First-principles data

crystal & space group & system & method & remark & result & measured \\
\hline
Y2Zr2Se3S3 & Pm & - & HSE06 & doubtful & DOS near EF (about ±0.2 eV) 0.231 states/eV per atom & - \\
delafossite silver gallate & R-3m & under uniaxial strain of +1.6% in the [0001] direction & LDA & - & atomic volume 12 Å³/atom & unstrained AgGaO2 (Pna21): volume 13.59 Å³/atom (293 K, diffraction) \\
Na2O & Fd-3m & +2% biaxial strain in the (111) plane & r2SCAN0 & - & atomic volume 41 Å³/atom & unstrained Na2O (Fm-3m): volume 14.25 Å³/atom (diffraction) \\
Pd2Pt6In & Imm2 & (100) biaxial strain, ε = +0.75% & r2SCAN & - & a-axis lattice constant 3.890 angstrom; cell parameter along the b axis 8.495 angstrom; c 8.506 angstrom; theoretical density 17.70 g/cm^3; average nearest-neighbor distance ⟨dNN⟩ 2.780 angstrom; minimum distance from In to its nearest neighbors 2.783 angstrom & - \\
Ba2CdO3 & I4/mmm & fixed Sr2CdO3 cell & MS2 & - & hole effective mass (harmonic mean over directions) 0.884 mₑ & - \\
NaTiSe2 & C2/c & - & PET-OMat-S (machine-learned potential) & without LO-TO splitting & highest optical phonon frequency at Γ 312 cm^-1 & - \\
In4BN4Sb & R3m & - & rev-vdW-DF2 & - & computed band gap 0.0 eV & - \\
CdPbF6 & R-3 & at 6 gigapascals & r2SCAN & - & atomic volume 13 Å³/atom & - \\
PdCu & R-3m & at 6 GPa & r2SCAN & - & atomic volume 13 Å³/atom & PdCu (Pm-3m) at ambient pressure: volume 13.34 Å³/atom (diffraction) \\
C7H12Cl6N6O6 & C2 & - & PET-OMat-S+D3(BJ) (machine-learned potential) & - & atomic volume 12 Å³/atom & volume 12.30 Å³/atom (295 K, diffraction) \\
SrNiGa6 & P4/mmm & - & MACE-MPA-0 (machine-learned potential) & - & min. optical phonon freq. at Γ (imag. as negative) 52.23 cm^-1 & - \\
BaCaBiBr & R-3m & -1.5% uniaxial strain along [1-100] & HSE06 & - & computed smallest valence-to-conduction band gap at the same k-point 2.432 eV & - \\
Mg3Pb3Se2Te4 & P3m1 & - & MACE-MPA-0 (machine-learned potential) & - & atomic volume 38 Å³/atom & - \\
YScGa2N4 & I-4m2 & - & HSE06 & - & a-axis lattice constant 4.656 angstrom; c 8.441 angstrom; theoretical density 5.977 g/cm^3; average nearest-neighbor distance ⟨dNN⟩ 2.050 angstrom & - \\
TiAuAl & P6_3/mmc & (10-10) biaxial strain, ε = +0.75% & PBEsol & - & DOS near EF (about ±0.2 eV) 0.925 states/eV per atom; strain energy Es 1.441 meV atom⁻¹; direction-averaged in-plane stress σip (positive for tension) 1.776 GPa & - \\
C14H8S2 & P2_1/c & at 2 gigapascals & rVV10 & - & computed smallest valence-to-conduction band gap at the same k-point 2.207 eV & - \\
Mg4Sn3 & Immm & at 0.5 gigapascals & PBEsol & - & atomic volume 23 Å³/atom & - \\
Be2Si2P3As & C2 & - & LDA & - & computed smallest valence-to-conduction band gap at the same k-point 0.929 eV & - \\
Co2NiIn2 & R3m & - & r2SCAN & - & computed band gap 0.0 eV & - \\
Al2W2O7 & C2/m & at 2.5 gigapascals & HSE03 & doubtful: the cell's symmetry or starting geometry may have kept it from a lower structure & computed band gap 0.0 eV & - \\
BaCo6As2 & P4/mmm & - & BEEF-vdW & - & DOS near EF (about ±0.2 eV) 1.109 states/eV per atom; degree of spin polarisation around EF -45.90 %; maximum spin magnetic moment on a single atom 1.896 μB & - \\
HoNi3B2 & P6/mmm & - & LDA+U & not the ground state; doubtful & DOS near EF (about ±0.2 eV) 0.584 states/eV per atom & - \\
AlMn & P4/mmm & +2.4% biaxial strain in the (001) plane & PBEsol & not the ground state & atomic volume 13 Å³/atom & - \\
RuNiCu3Al5 & P4mm & - & HSE06 & - & computed band gap 0.0 eV & - \\
V2RuIrRh8 & C2/m & [100], [010] shear strain component = +2.4% & r2SCAN+SOC & - & DOS near EF (about ±0.4 eV) 0.887 states/eV per atom & - \\
Hg2Zn3S2Te3 & R3m & - & N12 & - & formation energy per atom -0.3 eV atom⁻¹ & - \\
Nb2MoIr & Fm-3m & - & r2SCAN & - & atomic volume 16 Å³/atom & - \\
carbon disulphide & P4_2/mnm & (001) biaxial strain, ε = +2.25% & DD-RSH-CAM & - & computed band gap 6.1 eV & - \\
InAsS & C2/m & fixed InSbS cell & HSE06+D3(BJ) & - & computed smallest valence-to-conduction band gap at the same k-point 1.516 eV & - \\
HfV2N & Cmc21 & - & PBEsol+DMFT & - & largest persistent d-electron local moment in the paramagnet 0.538 μB; largest equal-time local magnetic moment of any d shell 1.973 μB; mass enhancement m*/m 1.450 & - \\
MgHg2Be2Te5 & R3m & - & M06-HF & - & computed band gap 6.3 eV & - \\
C34H20F4O2 & P-1 & at 1.5 GPa & r2SCAN+D3(BJ) & - & computed smallest valence-to-conduction band gap at the same k-point 1.095 eV & - \\